Calculated properties

Ga6P5As (space group P3m1), Se substituting for P (site 1 of 5), 1 in 15
functional: PBEsol
ΔE_sub: 0.70 eV

CdPbTe2 (space group R-3m, #166)
functional: MACE-MPA-0 (machine-learned potential)
B0: 42 GPa

boron nitride (BN) (space group P-6m2, #187), sheet, 3L
functional: LDA
energy of cleavage: 0.16 J/m²

CGe4Si4Sn (space group Imm2, #44), (100) surface, 5.7 Å slab
functional: PET-OMAD-S (machine-learned potential)
surface energy γ: 0.95 J/m²

AlAs2Ga2InSb2 (space group Pm, #6)
functional: r²SCAN
volume: 27.2 Å^3/atom

GaMnNi2 (space group I4/mmm, #139), (100) surface, 7.5 Å slab
functional: SevenNet-l3i5 (machine-learned potential)
surface energy γ: 1.57 J/m²

Al4CoLa (space group Pmma, #51), neutral antisite Al on the Co sublattice, supercell of 24 atoms
functional: PBE
density of states within about 0.4 eV of the Fermi energy: 0.443 states/eV per atom

CdAl (space group R-3m), (10-10) surface, 3.4 Å film
functional: PBEsol+D3(BJ)
work function: 4.27 eV

CoPtSi4 (space group R-3m, #166)
functional: r²SCAN+rVV10
volume: 14.0 Å^3/atom

aluminum sulfide (Al2S3) (space group R-3c, #167)
functional: PBE+D3
E_form: -1.20 eV atom⁻¹
measured: Al2S3 (P61): formation enthalpy = -724 kJ/mol (single crystal, 298 K)

HfPtSSe3 (space group Pm, #6), sheet, 2L
functional: LDA
energy of cleavage: 0.35 J/m²

hexagonal perovskite rubidium nickel chloride, neutral Rb vacancy, 30-atom supercell, referenced to the pure elements
functional: r²SCAN
ΔEf: 5.12 eV

cubic indium arsenide (space group F-43m, #216), Ge substitutional on As, 12.5% Ge-doped
functional: PBE
a: 6.190 Å
⟨d⟩ from the doped site to its 4 NNs: 2.644 Å
ΔV_atom/V_atom: 0.186 %

AlAs3GaIn (space group P3m1, #156)
functional: HSE06
calculated direct gap Eg,dir: 1.029 eV

CsCl-type IrGa (space group Pm-3m), (110) surface, 10.8 Å film
functional: r²SCAN
work function: 5.07 eV

Au2Mn (space group I4/mmm, #139), (001) surface, 17.4 Å slab
functional: PBE
remark: doubtful: it includes the strain energy of another functional's geometry
surface energy γ: 1.20 J/m²

O9Sr3Ti2Zr (space group P-3m1, #164)
functional: rigid-ion Morse (force field)
volume: 12.8 Å^3/atom

rock-salt CrN (space group Fm-3m), (110) surface, 4.3 Å film
functional: RPBE
remark: not the ground state
density of states within about 0.2 eV of the Fermi energy: 0.686 states/eV per atom
near-EF spin polarization: 53.93 %
largest local spin magnetic moment μ_spin: 2.518 μB

SnGe4Si7 (space group P1), neutral Si vacancy (site 6 of 7), 24-atom cell, from the pure elements
functional: r²SCAN+SOC
remark: doubtful: it includes the strain energy of another functional's geometry
ΔEf: 1.98 eV

Ag2BaS4Sn (space group I222, #23)
functional: PBE
a: 6.864 Å
b lattice parameter: 7.336 Å
unit-cell edge length c: 8.284 Å
volumetric mass density: 4.777 g/cm3
mean nearest-neighbor separation: 2.556 Å
shortest interatomic distance d_min: 2.434 Å
measured: a = 6.885, b = 7.122, c = 8.136 Å (single crystal, single-crystal X-ray diffraction, on the paper's own axes), density = 4.99 g/cm³ (orthorhombic, single crystal, X-ray density)

F6NaRbTi (space group F-43m, #216), (110) surface, 6.0 Å slab
functional: PBE
surface energy γ: 0.25 J/m²

hexagonal lanthanum oxide, (11-20) surface, 3.9 Å slab
functional: r²SCAN
surface energy γ: 0.96 J/m²

HfMoSe8W2 (space group P1, #1)
functional: vdW-DF2
volume: 24.2 Å^3/atom

Al4N3F3 (space group C2)
functional: PBE0@PBE
calculated E_gap: 5.15 eV